Within r2SCAN meta-GGA, LiC5 (C2/m) is found to have a formation energy of -0.01 eV per atom.
SrMg2N2 (P-3m1) was studied in HSE06 hybrid DFT, where its energy above competing phases equals -22 meV/atom.
Within r2SCAN meta-GGA, a (210) slab of Li2AuAlAs2 (Pna2_1, No. 33) (remark: perhaps lowered by a distortion) is found to have a surface energy of 0.55 J/m².
Within Boltzmann equation in r²SCAN, Bi2Ta3Nb3S12 (P-62m) (temperature: 300) (remark: without scattering by electrons) is found to have a mean lattice thermal conductivity at 300 K by the Boltzmann equation in r2SCAN of 7.81 W/(m K), a lattice thermal conductivity in r2SCAN at 300 K in the worst direction of 2.46 W/(m K) and a ratio of the lattice thermal conductivity in r2SCAN at 300 K in the best direction to that in the worst of 4.3.
BiReO4 (Cmcm, No. 63) was studied in r2SCAN meta-GGA, where its shear modulus equals 70 GPa and its Young's modulus equals 181 GPa.
Ca3PbS4 (I4/mmm) (carriers: both) was studied in HSE06 hybrid DFT (remark: or more), where its electron mass in HSE06, in the heaviest direction equals 50 mₑ and its hole mass in HSE06, in the heaviest direction equals 50 mₑ.
Within HSE06 hybrid DFT, K2V3O8 (P2_12_12, No. 18) is found to have a theoretical band gap of 2.91 eV. As measured, K2V3O8 (P4bm) has an optical gap of 0.5 eV (in the basal plane, ab-plane reflectance with Kramers-Kronig analysis).
La3Au3BiSb3 (C2, No. 5) was studied in perturbation theory (r²SCAN), where its electronic permittivity, as AMSET was given it equals 24.1.